Computed values

Compound & Symmetry & System & Theory & Result & measured \\
\hline
Cu2ZnTiS4 & I-42m & - & PBEsol & elastic stiffness constant C33 105.0 GPa; elastic stiffness constant C44 23.28 GPa & - \\
CdZnTe2 & P-4m2 & fixed HgZnTe2 cell & PBEsol & elastic stiffness constant C33 61.02 GPa; elastic stiffness constant C44 25.11 GPa; Poisson's ratio (Voigt–Reuss–Hill average) 0.316; polycrystalline P-wave velocity 3.451 km s⁻¹; aggregate shear-wave velocity V_S 1.788 km s⁻¹; elastic Debye temperature θ_D 189.8 K & - \\
Ta2WN3 & P-62m & - & PBE & elastic stiffness constant C33 602.0 GPa; elastic stiffness constant C44 149.2 GPa & - \\
rutile (titania) & - & - & PBE & elastic stiffness constant C33 476.1 GPa; elastic stiffness constant C44 116.1 GPa; Poisson's ratio (Voigt–Reuss–Hill average) 0.282 & C33 484 GPa (rutile, single crystal, 298 K, adiabatic), C44 126 GPa (rutile, single crystal, 298 K), Poisson's ratio 0.29 (rutile, isotropic polycrystalline average) \\
rhombohedral bismuth triselenide & R-3m & - & PBE+D3(BJ) & elastic stiffness constant C33 46.04 GPa; elastic stiffness constant C44 28.68 GPa; Poisson's ratio (Voigt–Reuss–Hill average) 0.245 & - \\
bct C & I4/mmm & - & r2SCAN & elastic stiffness constant C33 1248 GPa; elastic stiffness constant C44 472.3 GPa; Poisson's ratio (Voigt–Reuss–Hill average) 0.108; Vickers hardness H_V from an empirical formula 66.91 GPa; polycrystalline P-wave velocity 17.35 km s⁻¹; aggregate shear-wave velocity V_S 11.50 km s⁻¹ & C (Fd-3m): transverse speed of sound 12.35 km/s (295 K, Voigt-Reuss-Hill average of measured elastic constants); C (diamond, Fd-3m): Poisson's ratio 0.07 (indenter), Knoop hardness 96 GPa (single crystal, maximum over indenter orientations and crystal faces), longitudinal speed of sound 18 km/s (293 K) \\
ReMoO6 & P4/mmm & - & LDA & elastic stiffness constant C33 658.4 GPa; elastic stiffness constant C44 64.43 GPa & - \\
Ba2GaTaO6 & P4/mmm & - & PBEsol & elastic stiffness constant C33 221.3 GPa; elastic stiffness constant C44 107.1 GPa & - \\